Computed values

Q: What does GGA-PBE give for the (11-20) surface of MnZnTe2 (space group R3m) (8.7 Å film) (remark: not the ground state)?
A: The largest local spin magnetic moment μ_spin is 4.569 μ_B.

In the lab, undoped SnS2 (P-3m1) shows a band gap of 2.34 eV (indirect absorption edge at 5-300 K).
Q: What does GGA-PBE give for the Se_S defect in tetragonal SnS2 (space group I41/amd) (1 in 16)?
A: The calculated largest gap near E_F is 1.050 eV and the calculated energy of the lowest unoccupied state relative to the highest occupied state is 1.050 eV.

Q: What does PBE+D3(BJ) give for monoclinic Sn2Pt2SbS7 (space group Cm) (close pair) (remark: doubtful)?
A: The pair interaction energy (negative = attractive) is 0.803 eV.

Q: What does PBE+D3(BJ) give for the neutral V_Te defect (site 2 of 3) in triclinic Sb4SeTe5 (space group P-1) (30-atom cell)?
A: The mean radial displacement of the defect's first coordination shell (positive outward) is -0.174 Å and the largest displacement of a host atom is 0.361 Å.

Task: estimate the PET-OMat-S+D3(BJ) (machine-learned potential) result for the neutral V_Ti defect in trigonal TiZrS4 (space group P3m1) (24-atom cell, from the pure elements).
Answer: E_form 7.59 eV

Q: What does GGA-PBE give for the neutral V_Si defect (10-fold site) in orthorhombic TiTaSi4 (space group F222) (36-atom cell)?
A: The mean density of states in a window of roughly ±0.4 eV centred on E_F is 0.332 states/eV per atom.

Experimentally, ZrSSe (P-3m1) has a band gap of 1.46 eV (single crystal, n-type, approximate).
Q: What does HSE06 hybrid DFT give for a sheet of ZrSSe (space group P-3m1) (1 layer)?
A: The calculated bandgap is 1.34 eV.

Q: What does GGA-PBEsol give for a (100)-oriented surface of orthorhombic TaNi3 (8.5 Å film) (remark: doubtful: it includes the strain energy of another functional's geometry)?
A: The surface energy γ is 2.82 J/m^2.

Task: estimate the HSE06@PBE result for the (11-20) surface of MgZnO2 (space group P3m1) (9.8 Å film).
Answer: electron affinity χ 3.37 eV

Task: estimate the r2SCAN meta-GGA result for a (11-20)-oriented surface of rhombohedral InGaMgO4 (space group R3m) (8.4 Å film).
Answer: IP 6.18 eV

Q: What does optB86b-vdW give for monteponite (CdO)?
A: The mean density of states in a window of roughly ±0.2 eV centred on E_F is 0.045 states/eV per atom.

Q: What does GFN1-xTB (tight binding) give for the N_C defect (site 1 of 5) in rhombohedral MoSi4C5 (space group R3m) (6.67% N) (remark: doubtful: the average over energy may be far from the value at the Fermi level itself, and can even change the other way)?
A: The mean density of states in a window of roughly ±0.4 eV centred on E_F is 0.311 states/eV per atom.

Task: estimate the r2SCAN meta-GGA result for a thin (010)-oriented layer of ZrO2 (about 8 Å thick, with Sn for the outermost Zr).
Answer: IP 6.10 eV

Q: What does DFT-LDA give for the (11-20) surface of TiSiC2 (space group P3m1) (9.7 Å film)?
A: The IP is 4.54 eV.

Measurements on CaMoO4 (I41/a) find a volume of 12.99 Å³/atom (298 K, diffraction).
Q: What does GGA-PBE give for tetragonal CaMoO4 (space group I41/amd)?
A: The volume is 15.4 Å³/atom.

Experimentally, MnSnO3 (R-3) has a volume of 12.02 Å³/atom (diffraction).
Q: What does rigid-ion Morse (force field) give for LiNbO3-type MnSnO3 (remark: not the ground state)?
A: The volume is 11.8 Å³/atom.